Simulation summary

Task: estimate the MACE-MPA-0 (machine-learned potential) result for a neutral Cu interstitial in LuNiP [F-43m] (24-atom cell, from the pure elements).
Answer: formation energy 1.83 eV

Task: estimate the HSE06@PBE result for HfO2 [Pca21].
Answer: calculated smallest direct gap 6.562 eV
Experimentally, HfO2 (monoclinic, P21/c) has a smallest direct gap of 5.61 eV (powder, 300 K, diffuse reflectance).

Q: What does PBE0@PBE give for Hf2ZrS6 [C2/m]?
A: The calculated smallest direct gap is 2.597 eV.

Q: What does r2SCAN give for the (1 0 0) facet of ordered Ga0.5Al0.5As [Pmn21] (8.0 Å slab)?
A: The surface energy is 0.78 J/m².

Q: What does LDA give for a film with its surfaces parallel to the (001) planes of titanium monosilicide (around 10 Å in thickness)?
A: The work function is 4.29 eV.

Task: estimate the PBEsol result for the (110) surface of TaNbRu2 [P4/mmm] (4.3 Å film).
Answer: density of states within about 0.2 eV of the Fermi level 1.124 states/eV per atom

Q: What does r2SCAN give for a neutral V_Cr center in a sheet of chromium silicon tritelluride (30-atom supercell)?
A: The work function is 5.42 eV.

Task: estimate the PBEsol result for a neutral V_As center in CuAu-I ordered In0.5Ga0.5As (vs. pure elements, 32 atoms/cell) (remark: doubtful).
Answer: formation energy 2.61 eV

Q: What does rev-vdW-DF2 give for a sheet of ZrSn2Se6 [C2/m] (1 layer)?
A: The mean distance to the nearest neighbour is 2.714 Å, the height between the outermost atoms is 3.236 Å, the lattice constant a is 3.820 Å and the lattice constant b is 19.98 Å.

Q: What does optB88-vdW give for a W_Mo center in titanium molybdenum nitride TiMoN2 [P63/mmc] (1 in every 8 substituted)?
A: The density of states within about 0.4 eV of the Fermi level is 0.538 states/eV per atom.

Q: What does LDA give for the (0 1 0) facet of ordered Zr0.5Ti0.5Si2 [Amm2] (3.6 Å slab) (remark: doubtful: it includes the strain energy of another functional's geometry)?
A: The surface energy is 2.32 J/m².

Q: What does PBEsol give for a neutral V_Si center (next to 1 Co and 3 Ni) in cobalt nickel silicide CoNi2Si6 [P-3m1] (vs. pure elements, 36 atoms/cell)?
A: The formation energy is 1.86 eV.

Task: estimate the AM05 result for the (0001) facet of α-quartz germanium(IV) oxide [P3221] (9.5 Å slab).
Answer: electron affinity 4.80 eV

Task: estimate the PET-OMAD-S (machine-learned potential) result for rock-salt SnP [Fm-3m].
Answer: volume 20.9 Å³ per atom

Task: estimate the HSE06 result for ordered W0.5Mo0.5SSe [P-3m1].
Answer: calculated widest gap near the Fermi level 1.032 eV and calculated gap between filled and empty levels 1.032 eV
Measurements on W0.5Mo0.5SSe (alloy, P63/mmc) find an optical gap of 1.74 eV (nanostructure, UV-Vis absorbance).

Q: What does PBE give for the (1 0 0) facet of ordered MnSi0.5Ge0.5 [P21] (9.2 Å slab)?
A: The density of states within about 0.2 eV of the Fermi level is 0.638 states/eV per atom, the spin polarisation near the Fermi level is -10.86 % and the largest spin moment on one atom is 2.785 μB.

Task: estimate the PBE result for the tungsten ruthenium oxide WRuO4 [Cmmm].
Answer: volume 11.1 Å³ per atom

Q: What does r2SCAN+rVV10 give for bismuth chromite [R32] (remark: doubtful: it includes the strain energy of another functional's geometry)?
A: The formation energy is -1.70 eV per atom.

Task: estimate the SCAN result for the (1 1 0) facet of B1 yttrium(III) nitride (10.3 Å slab).
Answer: electron affinity 2.05 eV

Q: What does PET-OMat-S (machine-learned potential) give for Hf3 N8 Si3 [R3]?
A: The bulk modulus is 161 GPa.

Q: What does PBE give for N substituting for O in delafossite PdCoO2 [R-3m] (25% N)?
A: The lattice constant a is 2.859 Å, the lattice constant c is 17.82 Å, the mean distance from the doped site to its 4 nearest neighbours is 1.878 Å and the change in volume per atom is -0.349 %.

Task: estimate the r2SCAN+rVV10 result for the (11-20) facet of In2 S1 Si1 [R3m] (6.4 Å slab).
Answer: electron affinity 4.59 eV

Q: What does rev-vdW-DF2 give for a neutral V_Te center (site 2 of 4) in ordered W0.25Mo0.75SeTe [Pm] (24-atom supercell)?
A: The mean outward shift of the defect site's first shell of neighbours is -0.081 Å and the largest shift of a host atom is 0.098 Å.

Q: What does PET-MAD-S 1.6 (machine-learned potential) give for δ-titanium(III) nitride?
A: The volume is 9.5 Å³ per atom.
In the lab, TiN (Fm-3m) shows a volume of 9.51 Å³/atom (diffraction).

Q: What does PBE0@PBE give for cubic aluminium antimonide?
A: The calculated band gap is 2.38 eV.
Measurements on it find a band gap of 1.58 eV (zincblende, 300 K).

Task: estimate the PBE result for Ta substituting for Hf in HfZr3O8 [P-4m2] (1 in 4) (remark: doubtful: the moment doesn't fit the electron count, so bands are partly filled on this k-mesh).
Answer: net spin moment of the cell 0.881 μB and largest spin moment on one atom 0.295 μB

Task: estimate the PW91 result for the (11-20) facet of Ge2 Se1 Sn1 Te2 [P3m1] (6.3 Å slab) (remark: doubtful: it includes the strain energy of another functional's geometry).
Answer: surface energy 0.32 J/m²

Q: What does r2SCAN give for the (1 1 0) facet of intermetallic BaHg [Pm-3m] (11.6 Å slab)?
A: The calculated band gap is 0.00 eV.
In the lab, bulk BaHg (CsCl type, Pm-3m) shows a band gap of 0 eV (a metal, no gap).

Task: estimate the PBEsol result for titanium(II) selenide [P63/mmc].
Answer: formation energy -1.21 eV per atom
In experiments on TiSe (phase not stated), the formation enthalpy is -222 kJ/mol (298.15 K, provisional value, uncertainty 42 kJ/mol, phase homogeneity range uncertain, calorimetry).

Task: estimate the PET-OMAD-S (machine-learned potential) result for kesterite copper zinc silicon selenide.
Answer: volume 20.7 Å³ per atom

Q: What does PBE+D3(BJ) give for Au substituting for Hg (next to 4 I) in Cd2Hg2Cl3I5 [Pmm2] (1 in 4) (remark: doubtful)?
A: The net spin moment of the cell is 0.104 μB and the largest spin moment on one atom is 0.021 μB.

Q: What does PET-OMat-S (machine-learned potential) give for a neutral V_Si center (13-fold site) in ruthenium silicide Ru5Si3 [Pbam] (32-atom host supercell, Si-rich regime)?
A: The formation energy is 3.49 eV.